PET-OMat-S (machine-learned potential) run on L12 Ni3Fe (Pm-3m) finished: volume = 11 A^3/atom; vs expt.: volume = 11.14 Å³/atom (diffraction)
r2SCAN run on ordered Mg0.25Hg0.5Zn0.25Se (#39) (remark: doubtful: it includes the strain energy of another functional's geometry) finished: formation energy = -0.7 eV atom⁻¹
TPSS run on NiAg4Al5 (#156) finished: mean density of states in a window of roughly ±0.2 eV centred on E_F = 0.366 states/eV per atom
HSE06 run on Ba3PbS4 (#123) finished: theoretical minimum vertical band gap = 2.124 eV
r2SCAN run on AgVI4 (#5) (remark: doubtful: it includes the strain energy of another functional's geometry) finished: formation energy = -0.7 eV atom⁻¹
r2SCAN+rVV10 run on NbRu2CoAl2 (#51) finished: theoretical band gap E_g = 0.0 eV
HSEsol run on PbMoF6 (I4/m) finished: theoretical band gap E_g = 2.1 eV
r2SCAN run on HfTi2SiO8 (#59) finished: threshold energy for strong absorption (10 per micrometer) = 3.195 eV, 589 nm reflectivity = 18.83 %, optical constant n at 589 nm = 2.534, extinction coefficient κ (λ = 589 nm) = 0.000, optical constant n at 193 nm = 2.300, extinction coefficient κ (λ = 193 nm) = 0.917
MACE-MPA-0 (machine-learned potential) run on LaCrRh6 (P4/mmm) finished: formation energy = -0.2 eV atom⁻¹
r2SCAN run on ZrHf2Al4 (I4/mmm) finished: 589 nm reflectivity = 49.95 %, optical constant n at 589 nm = 3.330, extinction coefficient κ (λ = 589 nm) = 2.804, optical constant n at 193 nm = 1.605, extinction coefficient κ (λ = 193 nm) = 2.612
r2SCAN run on Ga2B3N3P2 (#119) finished: 589 nm reflectivity = 19.27 %, optical constant n at 193 nm = 2.804, extinction coefficient κ (λ = 193 nm) = 1.841
TASK run on ordered Hf1.5Ti0.5CS (#164), ordered P-3m1 structure with 20% unlike-atom pairs finished: mean density of states in a window of roughly ±0.4 eV centred on E_F = 0.222 states/eV per atom
MACE-MPA-0 (machine-learned potential) run on In3Ga4Sb4As3 (#160), +1.2% (0001) biaxial strain finished: volume = 30 A^3/atom
HSE06 run on Mo2CrMn (#225) finished: mean density of states in a window of roughly ±0.2 eV centred on E_F = 0.576 states/eV per atom, Fermi velocity averaged over the Fermi surface = 4.218 10⁵ m/s, Hill-averaged Young's modulus = 354.6 GPa, elastic tensor component C11 = 482.0 GPa, elastic tensor component C12 = 187.4 GPa, elastic tensor component C44 = 130.7 GPa
PBEsol run on GaSbAl4N2P4 (#8) finished: hole effective mass (harmonic mean over directions) = 0.735 m₀, Voigt–Reuss–Hill shear modulus = 42.54 GPa, Hill-averaged Young's modulus = 110.9 GPa, Poisson's ratio (Voigt–Reuss–Hill average) = 0.303, longitudinal wave velocity of the polycrystalline aggregate = 6.546 km/s
PBEsol run on A15 Mo3Ge (#223), at 4.5 GPa finished: mean density of states in a window of roughly ±0.2 eV centred on E_F = 0.513 states/eV per atom